We ran HISS on MgAg2GeO4 (I-4) and found that its calculated widest gap near the Fermi level is 2.869 eV and its calculated gap between filled and empty levels is 2.869 eV. When Co6PdNi (P3m1) is calculated with DFT (PBEsol), the volume is 11.0 Å³ per atom. When CaEuPBr (P2/m) is calculated with MS-PBEl, the magnetic moment is 1.75 μB per atom. When BaZrN2 (P4/nmm) is calculated with HSE12s, the calculated smallest direct gap is 2.192 eV. When it is measured, the smallest direct gap is 1.99 eV (298 K, diffuse reflectance). When a neutral Br vacancy in HgC4N2H4Br2 (C2/m) (26-atom cell, from the pure elements) is calculated with DFT-LDA (remark: doubtful: it includes the strain energy of another functional's geometry), the formation energy is 2.60 eV. When a Sb_{Se} center (3-fold site) in LaCuSe2 (P21/c) (1 of 16 replaced) is calculated with r2SCAN meta-GGA, the lattice constant a is 6.819 Å, the lattice constant b is 7.639 Å, the lattice constant c is 7.302 Å, the mean distance from the doped site to its 3 nearest neighbours is 2.594 Å and the change in volume per atom is 0.964 %. When 4H-NbSe2 (P-6m2) is calculated with DFT-LDA, the density of states within about 0.4 eV of the Fermi level is 0.743 states/eV per atom. We ran DFT (PBEsol) on NiAgCu2 (R3m) and found that its density of states within about 0.2 eV of the Fermi level is 0.542 states/eV per atom, its mean Fermi velocity is 5.328 10⁵ m/s, its spin polarisation near the Fermi level is -18.67 %, its shear modulus (Hill average) is 56.26 GPa, its Young's modulus (Hill average) is 151.4 GPa and its elastic constant C11 is 261.7 GPa. We ran DFT (PBEsol) on an As_{Ag} center in chalcopyrite AgAlTe2 (1 of 8 replaced) and found that its substitution energy is 1.79 eV. When YBiO4 (010) (C2/c) (t_film = 16.6 Å) is calculated with r2SCAN meta-GGA, the calculated smallest direct gap is 1.377 eV. When In substituting for Si (site 2 of 3) in La2TiIr3Si4 (C222) (1 in 12) is calculated with r²SCAN+SOC, the density of states within about 0.4 eV of the Fermi level is 0.602 states/eV per atom. When an In_{Zn} center (site 1 of 2) in ordered Cd0.25Zn0.75S (P-4m2) (1 of 12 replaced) is calculated with HSE06 hybrid DFT, the calculated widest gap near the Fermi level is 2.350 eV and the calculated gap between filled and empty levels is 0.000 eV. Measurements on Cd0.25Zn0.75S (alloy, P63mc) find a band gap of 3.2 eV (film, optical absorption). When a two-dimensional structure of ordered InTe0.5Se0.5 (P-3m1) (number of layers: 1) is calculated with HSE06+D3, the calculated band gap is 1.93 eV. We ran r2SCAN meta-GGA on In2Sn (C2/m) and found that its shortest distance between two atoms is 3.215 Å. When the (100) surface of ScFe4As2 (P42/mnm) (10.4 Å film) is calculated with r2SCAN meta-GGA, the magnetic moment is 1.35 μB per atom. When InAlO3 (11-20) (R3c) (t_film = 7.7 Å) is calculated with PBEsol+D3(BJ), the electron affinity is 4.70 eV.